Computed values

[DFT (LDA)] KO4Cl, film with its surfaces parallel to the (001) planes, about 7 Å thick: theoretical band-gap energy = 5.42 eV
[MACE-MPA-0 (machine-learned potential)] Zr2PtNiSn2 (space group R3m, No. 160): modulus of rigidity (Hill average) = 58.97 GPa, VRH-averaged elastic modulus E = 154.3 GPa, c11 = 214.5 GPa, c12 = 99.43 GPa, c13 = 90.40 GPa, c33 = 218.8 GPa
[DFT (LDA)] Fe2SSe (space group P4mm, No. 99), two-dimensional (2D) nanosheet, 3 layers (remark: doubtful): work function = 4.55 eV
[DFT-PBE] TaNbAl6(010) slab (space group C2/m, No. 12), 7.7 Å film: density of states within about 0.2 eV of the Fermi energy = 0.587 states/eV per atom
[DFT-PBE] CoCuSi4(11-20) slab (space group R-3m, No. 166), 5.8 Å film (remark: doubtful: it includes the strain energy of another functional's geometry): specific surface energy = 1.27 J/m^2
[DFT-PBEsol] Al2AsPO8 (space group I-4, No. 82): mixing enthalpy with respect to I-4 AlAsO4 and I-4 AlPO4 = 1.617 meV per atom
[DFT-PBEsol] wurtzite indium antimonide (space group P63mc, No. 186): volume per atom = 34.7 Å^3/atom; vs experimental value: InSb (F-43m): volume = 33.85 Å³/atom (diffraction)
[DFT-PBE] B3Al2As5(100) slab (space group C2, No. 5), 16.5 Å film: electron affinity χ = 3.68 eV
[HSE06@PBE] SnGeO4(010) slab (space group Cmmm, No. 65), 16.4 Å film: electron affinity χ = 6.22 eV
[DFT (r2SCAN)] titanium orthosilicate (space group C2/m, No. 12), neutral V_O center (next to 3 Si), 36-atom cell, from the pure elements: defect formation enthalpy ΔHf = 3.63 eV
[DFT-PBE] Sn2PbGe8Si3 (space group Cm, No. 8): mixing enthalpy with respect to Cm Sn3Ge8Si3 and Cm Pb3Ge8Si3 = 0.452 meV per atom
[DFT (LDA)] Li2TaNbO6(010) slab (space group Amm2, No. 38), 13.3 Å film: theoretical lowest direct band-gap energy E_dir = 3.137 eV
[PW91] Cs3RbH4 (space group Pm-3m, No. 221): hole conductivity effective mass (directional harmonic mean) = 0.646 m_0
[SevenNet-0 (machine-learned potential)] LiGeTaO5 (space group C2/c, No. 15), In_Ge center, 1 in 4: ΔE_sub = 2.31 eV
[DFT-PBE] Ta2NbN3(010) slab (space group Amm2, No. 38), 4.4 Å film (remark: doubtful: it includes the strain energy of another functional's geometry): specific surface energy = 3.12 J/m^2
[DFT-PBE] cubic aluminum arsenide, Te_As center, 1 in 16: cell parameter a = 5.760 Å, mean dopant–neighbour distance over the 4 closest atoms = 2.741 Å, relative change in volume per atom = 1.403 %
[MACE-MPA-0 (machine-learned potential)] Sn2Si3Ge5 (space group Cm, No. 8), neutral V_Si center (site 1 of 3), 30-atom cell, from the pure elements: defect formation enthalpy ΔHf = 0.14 eV
[DFT (LDA)] In2PAs(11-20) slab (space group R3m, No. 160), 6.4 Å film: electron affinity χ = 4.63 eV
[PET-OMAD-S (machine-learned potential)] ζ′-Au5Sn (space group R32, No. 155), Zn_Sn center, 1 in 4: ΔE_sub = -0.24 eV
[DFT-PBEsol] In4Al2PAs5 (space group Cm, No. 8): theoretical band-gap energy = 0.38 eV
[DFT (r2SCAN)] Mg2ZnCdSn4O12 (space group Pm) (remark: doubtful: it includes the strain energy of another functional's geometry): formation enthalpy = -2.01 eV/atom
[DFT-PBE] Na2CdSi(110) slab (space group F-43m, No. 216), 9.9 Å film (remark: doubtful): density of states within about 0.2 eV of the Fermi energy = 0.073 states/eV per atom
[HSE06@PBE] InGaN2 (space group Pmn21, No. 31): theoretical lowest direct band-gap energy E_dir = 1.490 eV; vs experimental value: In0.5Ga0.5N (alloy, wurtzite, P63mc): band gap = 1.75 eV (film, 295 K, optical absorption)
[PET-OMat-S+D3(BJ) (machine-learned potential)] KHgAs (space group P63/mmc, No. 194), neutral H_i center, 24-atom cell, from the pure elements: defect formation enthalpy ΔHf = 0.33 eV
[PBE+U] BePdF6 (space group R-3, No. 148), Cu_Pd center, 1 in 4: net magnetic moment of the simulation cell (spin only) = 2.925 Bohr magnetons, maximum local spin moment = 1.111 Bohr magnetons
[DFT-PBEsol] ThCr2Si2-type BaZn2As2, P_As center, 1 in 10: ΔE_sub = -0.05 eV
[PET-OMat-S (machine-learned potential)] orthorhombic BaCl2 (space group Pnma), neutral Cl vacancy (12-fold site), 24-atom cell, Ba-rich: defect formation enthalpy ΔHf = 0.29 eV
[rVV10] Ge3Si (space group P3m1), Ga substituting for Ge (site 2 of 6), 1 in 24: theoretical E_LUMO − E_HOMO = 0.000 eV
[DFT-PBEsol] InAlO3 (space group Cm): conduction-band effective mass = 0.26 m_0
[DFT-PBE] LiNiAl2 (space group Fm-3m, No. 225), neutral V_Li center, 32-atom cell, from the pure elements: defect formation enthalpy ΔHf = 0.34 eV
[PBE+D3(BJ)] Li6CdCl8 (space group Fm-3m, No. 225) (remark: doubtful: it includes the strain energy of another functional's geometry): formation enthalpy = -1.80 eV/atom
[DFT-PBEsol] Al3PSb2 (space group Imm2): cell parameter a = 4.194 Å, lattice constant b = 12.58 Å, c = 5.916 Å, ρ = 3.783 g/cm^3, mean nearest-neighbor separation = 2.475 Å, shortest interatomic distance = 2.375 Å